TlRbF4 (P-3m1); hybrid DFT (HSE06); net magnetization 0.00 Bohr magnetons per atom
Co4CsS4I (Cmmm); DFT (r2SCAN) (remark: the magnetic order is undecided); maximum magnetic moment on an individual atom 0.58 μB; μ0M 0.12 T; magnitude of the spin polarisation P at the Fermi energy 42 %; ferromagnetic stabilization energy relative to the lowest competing magnetic order 0.0 meV per magnetic atom
chalcopyrite CuBS2; an optimally tuned hybrid (PBE-based, with a spin-orbit correction); excess of the minimum direct energy gap over Eg as predicted by the optimally tuned hybrid 0.00 eV
SrLi2Te2 (P-3m1); DFT (PBE); crystal density 4.08 g/cc; crystal binding energy relative to isolated atoms 3.26 eV per atom
BaSr2As2 (P-3m1), compare: mixture; DFT (PBEsol); PBEsol band gap 1.32 eV
NbMo3Co3 (P-6m2); DFT (PBEsol); net magnetization 0.00 Bohr magnetons per atom
V5F12 (P-1); r²SCAN+rVV10; crystal density 3.86 g/cc; crystal binding energy relative to isolated atoms 5.24 eV per atom; electronic density of states at the Fermi level N(EF) 0.469 per eV per atom
PbNi3KS2 (R-3m); r²SCAN+rVV10 (remark: the magnetic order is undecided); maximum magnetic moment on an individual atom 0.40 μB; μ0M 0.08 T; magnitude of the spin polarisation P at the Fermi energy 94 %; ferromagnetic stabilization energy relative to the lowest competing magnetic order 0.0 meV per magnetic atom
MnCu2Ba2O2Te2 (I4/mmm); DFT (r2SCAN); net magnetization 0.00 Bohr magnetons per atom
PtTa (Pmma); DFT (PBE); shear modulus 102.5 GPa; elastic modulus (E) 270 GPa
BiBr2Cl (Imma); DFT (PBE); enthalpy of formation -0.80 eV per atom
RhCo2LiO6 (R3); DFT (r2SCAN); crystal density 6.00 g/cc; ΔE vs. competing phases 101 meV/atom; crystal binding energy relative to isolated atoms 4.60 eV per atom; electronic density of states at the Fermi level N(EF) 0.26 per eV per atom
Ba4Rb2Si2O9 (C2/m); DFT (r2SCAN); crystal density 5.19 g/cc; crystal binding energy relative to isolated atoms 5.49 eV per atom
TiCuLiBr6 (P1); HSEsol; volume per atom 25.1 Å³/atom
Co2FeTi (Pm-3m); DFT (r2SCAN); enthalpy of formation -0.31 eV per atom
K3CsTe (Pm-3m); hybrid DFT (HSE06); calculated band-gap energy 0.00 eV
RbBrF2 (I4/mcm); r²SCAN+rVV10; volume per atom 21.7 Å³/atom
Fe3MnGe2 (P-3m1); r²SCAN+rVV10; maximum magnetic moment on an individual atom 3.08 μB; μ0M 1.44 T; magnitude of the spin polarisation P at the Fermi energy 37 %; ferromagnetic stabilization energy relative to the lowest competing magnetic order 15 meV per magnetic atom
AgIrO2 (R-3m); hybrid DFT (HSE06); enthalpy of formation -0.44 eV per atom
MnCuO3 (P-1); DFT (PBE); volume per atom 9.9 Å³/atom
UMnHg2O6 (P21/c); r²SCAN+U; volume per atom 13.3 Å³/atom
Ca2Ni3Mn2O12 (P-1); r²SCAN+U; volume per atom 11.4 Å³/atom
AgCrK4P3 (P21/m); r²SCAN+rVV10; calculated band-gap energy 1.17 eV
FeCoSr2O6 (P4/mmm); DFT (r2SCAN); volume per atom 11.0 Å³/atom
Ga3Pt4Pd2Sc3 (P-3m1), treated as non-magnetic; DFT (PBE); enthalpy of formation -0.94 eV per atom
ZnMn (I4122); DFT (r2SCAN); enthalpy of formation -0.03 eV per atom
ilmenite-type MnNiO3; DFT (r2SCAN); calculated lowest direct bandgap 1.77 eV [measured: MnNiO3 (rhombohedral, R-3): band gap = 2.2 eV (nanostructure, UV-visible absorption)]
Cr5RbTe4Se4 (C2/m); DFT (r2SCAN); crystal density 5.50 g/cc; ΔE vs. competing phases 19 meV/atom; crystal binding energy relative to isolated atoms 3.42 eV per atom
Mn2Mg4GeO8 (I4/mmm), start: HSE06; DFT (HSE06); bandgap of the HSE06 calculation used as input to G0W0 3.10 eV
MnAs2O5 (P1), transition: Curie; r²SCAN+U fit to orders; Curie–Weiss temperature ΘCW from exchange parameters fitted to magnetic orderings -237 K; spin-wave bandwidth (total-energy mapping method) 24 meV
VCl2 (C2/c); r²SCAN+U; crystal density 3.08 g/cc [measured: VCl2 (P-3m1): density = 3.09 g/cm³ (293 K)]
Ca2Ti5O12 (P-1); DD-r²SCANH; calculated band-gap energy 4.38 eV